Task: estimate the DFT-PBE result for InAlO3 (Cm, #8) (-1% biaxial strain in the (010) plane).
Answer: volume 11.4 Å3/atom

Q: What does DFT (LDA) give for cubic perovskite CsCdBr3 (Pm-3m, #221)?
A: The theoretical energy gap is 0.48 eV.
When CsCdBr3 (P63/mmc) is measured, the optical gap is 4.1 eV (experimental value quoted from earlier work).

Task: estimate the MACE-MPA-0 (machine-learned potential) result for GaAl3O6 (R-3, #148) (R-3 order with 12% unlike pairs).
Answer: relative energy vs. R3 ordering 2.714 meV/atom

Task: estimate the DFT-PBEsol result for orthorhombic ZnGeN2 (+3% shear strain between [001] and [010]).
Answer: hole conductivity effective mass (directional harmonic mean) 0.479 m_0, strain energy per atom 2.790 meV/atom and shear stress τ 2.626 GPa

Q: What does rigid-ion Morse (force field) give for GeSi3O8 (Pmmm) (+2.25% shear strain between [001] and [100]) (remark: without LO-TO splitting)?
A: The highest-frequency Γ mode without LO–TO splitting is 1024 1/cm.

Task: estimate the DFT-PBEsol result for AuZnH2 (P4/mmm, #123).
Answer: volume 11.8 Å3/atom

Task: estimate the DFT-PBE result for MoHfP2 (P-3m1, #164).
Answer: enthalpy of formation -0.85 eV/atom

Task: estimate the AM05 result for Ba2LaNbO6 (C2/m, #12).
Answer: volume 16.1 Å3/atom
Experimentally, it has a volume of 16.10 Å³/atom (diffraction).

Task: estimate the PET-OMat-S (machine-learned potential) result for HgMg3S3Se (P3m1, #156).
Answer: bulk modulus B0 51 GPa

Q: What does DFT (LDA) give for alpha-SnO (P4/nmm, #129) (+1.6% biaxial strain in the (001) plane)?
A: The volume is 17.0 Å3/atom.
In experiments on unstrained SnO (P4/nmm), the volume is 18.13 Å³/atom (296 K, diffraction).

Q: What does DFT-PBE give for ZrTiO4 (Pc) (remark: doubtful)?
A: The conduction-band effective mass is 1.83 m_0.

Q: What does PET-OMAD-S+D3(BJ) (machine-learned potential) give for Sr2SnTiO6 (Fm-3m, #225) (+2.4% uniaxial strain along [110])?
A: The strain energy per atom is 5.350 meV/atom and the σ (uniaxial, tension positive) is 5.757 GPa.

Task: estimate the optB88-vdW result for a two-dimensional structure of GeSb2SeTe3 (remark: without LO-TO splitting).
Answer: highest-frequency Γ mode without LO–TO splitting 177 1/cm

Q: What does DFT-PBE give for Sc8InGaAl2N12 (P-1) (-1.5% biaxial strain in the (001) plane)?
A: The volume is 10.7 Å3/atom.

Q: What does RPBE give for KTlAl2H8 (Cmmm) (remark: doubtful)?
A: The enthalpy of formation is 0.03 eV/atom.

Q: What does PW91 give for InBN2 (P3m1)?
A: The theoretical energy gap is 0.84 eV.